DFT results

(101)-oriented Cr₃B₂ surface (space group P4/mbm), 7.6 Å thick film
functional: DFT-LDA
remark: doubtful: the cells may be in different spin or electronic states, so their differences needn't come from the stated change
workfunction: 4.13 eV

Ta₅W₄Pd (space group P4/mmm), neutral vacant tungsten site (Va_W) (8-fold site), 40-site supercell
functional: r²SCAN
mean density of states in a window of roughly ±0.4 eV centred on EF: 0.801 states/eV per atom

Ba2Pd3AgIn4 (space group C222), neutral Ba vacancy, 30-atom cell, from the pure elements
functional: HSE
remark: doubtful: it includes the strain energy of another functional's geometry
formation enthalpy: 2.87 eV

Rb₂Cd₂OSe₂ (space group P-1)
functional: r²SCAN
mean atomic volume: 27.4 Å^3/atom

Au₂AgZn, (110)-oriented film, about 10 Å thick, with indium in place of the outermost silver
functional: BEEF-vdW
remark: doubtful
mean density of states in a window of roughly ±0.2 eV centred on EF: 0.325 states/eV per atom

ZrTiTe2Se2 (space group P2/m)
functional: OFR2
mean density of states in a window of roughly ±0.4 eV centred on EF: 0.372 states/eV per atom

CsAgCl₂, (001)-oriented film, about 11 Å thick, with copper in place of the outermost silver
functional: PBEsol+D3
calculated minimum direct energy gap: 1.840 eV

HfCoNi₄ (space group F-43m), neutral helium interstitial (Heᵢ), 24-site supercell
functional: r²SCAN
mean density of states in a window of roughly ±0.4 eV centred on EF: 0.737 states/eV per atom
electron spin polarization in an energy window around EF: -36.47 %
total magnetic moment per cell: 10.06 Bohr magnetons
largest single-site spin moment (m_max): 1.811 Bohr magnetons

InGa₃N₂As₂ (space group Cmm2)
functional: r²SCAN+SOC
mean density of states in a window of roughly ±0.4 eV centred on EF: 0.107 states/eV per atom

Sr₂InSn (space group Fm-3m)
functional: PET-OMat-S (machine-learned potential)
mean atomic volume: 33.7 Å^3/atom

CdSn₂O₂Br₂ (space group C2/m), 2D form, 2L
functional: r²SCAN-L
ionisation energy: 5.84 eV

HfPt₂S₂Se₄ (space group C2/m), 2D form, 1L
functional: r²SCAN+D3(BJ)
calculated minimum direct energy gap: 1.446 eV

SrAg₆Zn₆ (space group C2/m)
functional: AM05
mean density of states in a window of roughly ±0.4 eV centred on EF: 0.320 states/eV per atom

Ni4CuAl3 (space group P4/mmm), (110) surface, 6.1 Å film
functional: r²SCAN
mean density of states in a window of roughly ±0.2 eV centred on EF: 0.534 states/eV per atom

MgPb₃S₄ (space group R-3m)
functional: PET-OMAD-S (machine-learned potential)
mean atomic volume: 23.6 Å^3/atom

GeBi4Te7 (space group P-3m1), Rh substituting for Bi (site 2 of 2), 1 in 16
functional: r²SCAN+rVV10
calculated max. energy gap near EF: 0.630 eV
calculated energy of the lowest unoccupied state relative to the highest occupied state: 0.630 eV
expt.: undoped GeBi4Te7 (P-3m1): band gap = 0.21 eV (powder, temperature dependence of resistivity in the intrinsic region)

Mg₅AgZn₂ (space group Fmmm), neutral oxygen interstitial (Oᵢ), 32-atom simulation cell, with respect to the elemental phases
functional: GGA-PBEsol
formation enthalpy: -3.59 eV

CuBC₄N₄ (space group P-43m), substitutional nickel on the copper site (Ni_Cu), on 1 of 4 sublattice sites
functional: r²SCAN
lattice parameter a: 5.380 angstrom
average distance from the dopant site to its 4 nearest neighbors: 1.899 angstrom
per-atom volume change ΔV/V0: -0.406 %

hexagonal Y₂O₃ (space group P-3m1), substitutional phosphorus on the oxygen site (P_O) (6-fold site), on 1 of 18 sublattice sites
functional: GGA-PBEsol
remark: doubtful: differences from other cells or methods may come from unequal k-meshes, smearings or other settings
largest single-site spin moment (m_max): 0.522 Bohr magnetons

Hf2PdNi3Al2 (space group P3m1), neutral Hf-on-Pd antisite, 32-atom cell, from the pure elements
functional: r²SCAN+rVV10
formation enthalpy: 3.07 eV

Sc₂Cu₂Si₃ (space group P2₁/m), neutral antisite copper on the scandium sublattice (Cu_Sc) (9-fold site), 28-site supercell
functional: r²SCAN
mean outward relaxation of the nearest neighbours around the defect: -0.013 angstrom
max. displacement of host atoms: 0.115 angstrom

Li₇NbO₆ (space group R3), neutral niobium self-interstitial (Nbᵢ), 28-site supercell
functional: GGA-PBEsol
total magnetic moment per cell: 1 Bohr magnetons
largest single-site spin moment (m_max): 0.373 Bohr magnetons

VWGe₄ (space group C2/m)
functional: r²SCAN
minimum atomic pair distance r_min: 2.642 angstrom

Rh₂CoAl (space group P3m1)
functional: r²SCAN
lattice parameter a: 2.697 angstrom
c: 8.270 angstrom
calculated density: 9.298 g/cm^3
avg. NN distance rNN: 2.525 angstrom
minimum atomic pair distance r_min: 2.492 angstrom